Calculated properties

Task: estimate the rev-vdW-DF2 result for Ga₂SSe (C2/m, no. 12).
Answer: theoretical band gap 0.94 eV

Task: estimate the PBE result for the (1 1 0) face of GeRu₂Si (P4/mmm, no. 123) (8.3-Å-thick slab).
Answer: theoretical band gap 0.00 eV
In experiments on bulk RuSi0.5Ge0.5 (alloy, P213), the band gap is 0.2 eV (electrical transport).

Task: estimate the HSE06 result for MgGeN2 (P3m1).
Answer: theoretical band gap 1.36 eV
When MgGeN2 (Pna21) is measured, the band gap is 4.28 eV (film, optical transmittance).

Task: estimate the rSCAN result for N₆NbTaTi₂V₂ (C2, no. 5).
Answer: theoretical band gap 0.00 eV

Task: estimate the r²SCAN+D3(BJ) result for BiSbSeTe2 (P21/m).
Answer: theoretical band gap 0.37 eV

Q: What does PBE give for the (1 1 0) face of CsCl-type AlRu (8.5-Å-thick slab)?
A: The theoretical band gap is 0.00 eV.
When bulk AlRu (Pm-3m) is measured, the band gap is 0 eV (metallic, no gap).

Q: What does MS2 give for Ge₄STe₃ (Pm-3m, no. 221)?
A: The theoretical band gap is 0.00 eV.

Q: What does r²SCAN+rVV10 give for a sheet of SnO (Pnma) (4 layers)?
A: The theoretical band gap is 2.05 eV.
In the lab, SnO (P4/nmm) shows an optical gap of 4.2 eV (nanostructure, 1 layer, electron energy-loss onset).

Q: What does PBE give for CoFe₃Ni₂ (C2/m, no. 12)?
A: The theoretical band gap is 0.00 eV.

Q: What does HSE06@PBE give for a two-dimensional structure of AlGaIn₄Se₆?
A: The theoretical band gap is 2.54 eV.

Task: estimate the HSE06 result for BiNa₃O₄ (P2/c, no. 13).
Answer: theoretical band gap 2.28 eV
As measured, it has a band gap of 2.61 eV (monoclinic, powder).

Q: What does HSE06@PBE give for akimotoite (MgO₃Si)?
A: The theoretical band gap is 8.15 eV.
In experiments on MgO3Si (enstatite, Pbca), the band gap is 8.8 eV (300 K, normal-incidence specular reflectance).